Computed values

Compound	Space group	Case	Method	Remark	Result	experiment
Zr10AlIn6Sn	P-31m	-	TPSS	-	DOS within ~0.4 eV of E$_{F}$ 0.974 states/eV per atom	-
PbAs$_{2}$O$_{6}$	P$\bar{3}$1m, No. 162	constrained to the HgAs$_{2}$O$_{6}$ lattice	DFT-PBEsol	-	calculated E$_{g}$ 1.74 eV	-
YSc3In2N6	Cm	-0.75% uniaxial strain along [100]	DFT-PBE	-	volume 12.6 A^3/atom	-
Ti$_{3}$GeO$_{8}$	Cm, No. 8	(100)-plane biaxial strain: +3%	GFN1-xTB (tight binding)	doubtful: it relaxed to a cell whose proportions differ from the given one's by over 8%	harmonic average of the effective mass of holes over crystal directions 1.004 m₀; strain energy per atom 12.32 meV/atom; mean biaxial stress (tension positive) 6.200 GPa	-
AuScF$_{4}$	Cmmm, No. 65	-	PET-MAD-S 1.6+D3(BJ) (machine-learned potential)	-	volume 15.8 A^3/atom	-
ordered In$_{0.5}$Al$_{0.5}$N	P3m1, No. 156	-	MACE-MPA-0 (machine-learned potential)	-	C$_{44}$ 51.70 GPa; Voigt-Reuss-Hill Poisson ratio ν$_{VRH}$ 0.308; theoretical Vickers hardness (H$_{v}$, empirical model) 9.709 GPa; polycrystalline longitudinal sound velocity 6.599 km s⁻¹; transverse sound velocity v$_{t}$ of the polycrystalline aggregate 3.475 km s⁻¹; θ$_{D}$^el 489.0 K	-
CdZn$_{5}$SeTe$_{5}$	P3m1, No. 156	-	r²SCAN+D3(BJ)	-	harmonic average of the effective mass of holes over crystal directions 0.343 m₀	-
TaNbAsP	Imm2	+1% biaxial strain in the (100) plane	DFT (LDA)	-	strain energy per atom 3.095 meV/atom; mean biaxial stress (tension positive) 3.192 GPa	-
GeSi$_{5}$	P3m1, No. 156	-	PET-MAD-S 1.6 (machine-learned potential)	-	incompressibility 85 GPa	-
rock-salt MnTe	-	-	DFT-PBE	not the ground state	C$_{12}$ 15.25 GPa; C$_{44}$ 22.29 GPa; largest atomic spin magnetic moment 4.094 μB; Voigt-Reuss-Hill Poisson ratio ν$_{VRH}$ 0.228; polycrystalline longitudinal sound velocity 3.573 km s⁻¹; transverse sound velocity v$_{t}$ of the polycrystalline aggregate 2.122 km s⁻¹	MnTe (NiAs type, P63/mmc): ordered moment = 5 μB (for Mn); MnTe (hexagonal, P63/mmc): longitudinal speed of sound = 3.32 km/s (306 K, in 40 kOe magnetic field), transverse speed of sound = 1.83 km/s (81 K, in 40 kOe magnetic field)
In$_{4}$Ga$_{3}$As$_{7}$	R3m, No. 160	-	SevenNet-l3i5+D3(BJ) (machine-learned potential)	-	Hill shear modulus 24.48 GPa; Young's modulus (Voigt–Reuss–Hill average) 64.30 GPa; C$_{11}$ 93.13 GPa; C$_{12}$ 40.32 GPa; C$_{13}$ 37.80 GPa; C$_{33}$ 98.28 GPa	-
BBr3	P63/m	-	BLYP	doubtful: it relaxed to a cell whose proportions differ from the given one's by over 8%	volume 40.2 A^3/atom	volume = 30.65 Å³/atom (diffraction)
W$_{2}$Mo	P$\bar{3}$m1, No. 164	(0001)-plane biaxial strain: -1.5%	DFT-PBE	doubtful	strain energy per atom 11.91 meV/atom	-
ordered ZnGa$_{1.75}$Al$_{0.25}$	Amm2, No. 38	constrained to the Au$_{4}$Ga$_{7}$Al lattice	WC	-	DOS within ~0.4 eV of E$_{F}$ 0.345 states/eV per atom	-
Sr$_{2}$SnTiO$_{6}$	P4/mmm, No. 123	initially P4/mmm	DFT-r2SCAN	-	calculated lowest direct bandgap 2.752 eV	-
In$_{2}$GaAlS$_{6}$	Cm, No. 8	(010)-plane biaxial strain: +3%	DFT-PBEsol	-	electron band mass 0.52 m₀	-
LaLuAl2O6	P4/mmm	at 2.5 GPa	DFT-PBEsol	-	electron band mass 0.48 m₀	-
CdH2O2	P-3m1	+4.5% uniaxial strain along [11-20]	r²SCAN+rVV10	-	calculated lowest direct bandgap 2.516 eV	-
RhCu5Al2	R-3m	-	DFT-PBEsol	-	mass density 7.950 g/cm3; mean nearest-neighbour (NN) spacing 2.465 angstrom; cell length a 4.104 angstrom; c lattice constant 20.39 angstrom; avg. NN distance at the Rh site (14 neighbors) 2.697 angstrom	-
Ge$_{2}$BiSbTe$_{5}$	P1, No. 1	P1 atomic arrangement with 33% mixed pairs	rVV10	doubtful: it includes the strain energy of another functional's geometry	relative energy vs. Cm ordering 0.747 meV/atom	-
Na$_{3}$BiSe$_{3}$	P2$_{1}$3, No. 198	pressurized to 0.5 GPa	DFT-PBE	-	cell length a 8.965 angstrom; mass density 4.746 g/cm3; mean nearest-neighbour (NN) spacing 2.859 angstrom; distance from selenium to the closest atom in its first coordination shell 2.736 angstrom; maximum first-shell bond length around selenium 2.736 angstrom; volume change -2.462 %	-
CoCu3Al5	P2/m	at 6 GPa	DFT-PBEsol	-	cell length a 4.877 angstrom; lattice constant b 3.973 angstrom; c lattice constant 6.692 angstrom; mass density 4.928 g/cm3; mean nearest-neighbour (NN) spacing 2.346 angstrom; distance from aluminum to the closest atom in its first coordination shell 2.300 angstrom	-
Al3As3N8	Pm	-	DFT-PBEsol	-	calculated E$_{g}$ 1.06 eV	-
Ca$_{2}$ScVO$_{6}$	I4/m, No. 87	-	DFT-PBE	-	calculated lowest direct bandgap 1.654 eV	-
AuCuSn$_{2}$	R$\bar{3}$, No. 148	-	SCAN	-	DOS within ~0.4 eV of E$_{F}$ 0.300 states/eV per atom	-
Sc2AlN3	P-3m1	-	DFT-PBEsol	-	mass density 4.311 g/cm3; mean nearest-neighbour (NN) spacing 2.153 angstrom; cell length a 3.075 angstrom; c lattice constant 7.475 angstrom; avg. NN distance at the Al site (6 neighbors) 2.103 angstrom	-
Li2TaNbSe6	P4/m	at 6 GPa	DFT-PBE	-	cell length a 6.590 angstrom; c lattice constant 4.953 angstrom; mass density 5.880 g/cm3; mean nearest-neighbour (NN) spacing 2.563 angstrom; avg. NN distance at the Se site (2 neighbors) 2.507 angstrom	-
ordered AlSe$_{0.5}$S$_{0.5}$	-	isolated sheet	DFT-PBE	-	electron affinity χ 3.98 eV	-
HfGeO$_{4}$	R$\bar{3}$m, No. 166	-	GW (G0W0@PBE)	-	calculated lowest direct bandgap 3.169 eV	-
AlB$_{2}$P$_{3}$	P$\bar{6}$m2, No. 187	-	DFT (LDA)	-	formation enthalpy 0.05 eV per atom	-
PbSi3Ge4	P3m1	-	DFT-PBEsol	-	DOS within ~0.2 eV of E$_{F}$ 0.110 states/eV per atom	-
WNi$_{2}$Al	Fm$\bar{3}$m, No. 225	pressurized to 16 GPa	DFT-r2SCAN	-	calculated E$_{g}$ 0.00 eV	-